How well do first-principles methods describe B11 TiAu (P4/nmm)?

### Lattice constant c
| source | value | notes |
|---|---|---|
| RPBE | 6.175 Å | calculated |
| LDA | 5.942 Å | calculated |
| vdW-DF-cx | 6.022 Å | calculated |
| PBE | 6.113 Å | calculated |
| r²SCAN0 | 6.146 Å | calculated |
| PBEsol | 6.011 Å | calculated |
| rev-vdW-DF2 | 6.059 Å | calculated |
| vdW-DF2 | 6.368 Å | calculated |
| B3LYP | 6.279 Å | calculated |
| PBE0 | 6.176 Å | calculated |
| HSE06 | 6.178 Å | calculated |
| BLYP | 6.23 Å | calculated |
| r2SCAN | 6.09 Å | calculated |
| r²SCANh | 6.113 Å | calculated |
| measured | 6.028 Å | - |

### Lattice constant a
| source | value | notes |
|---|---|---|
| OFR2 | 3.31 Å | calculated |
| PBEsol | 3.305 Å | calculated |
| HSE06+D3 | 3.233 Å | calculated |
| PBE | 3.347 Å | calculated |
| PBE0 | 3.288 Å | calculated |
| HSEsol | 3.265 Å | calculated |
| vdW-DF-cx | 3.311 Å | calculated |
| MS2 | 3.307 Å | calculated |
| optB88-vdW | 3.346 Å | calculated |
| HSE06 | 3.272 Å | calculated |
| SCAN | 3.328 Å | calculated |
| LDA | 3.28 Å | calculated |
| revPBE+D3 | 3.277 Å | calculated |
| r2SCAN | 3.326 Å | calculated |
| measured | 3.33 Å | TiCu type (B11), room-temperature phase |
| measured | 3.335 Å | - |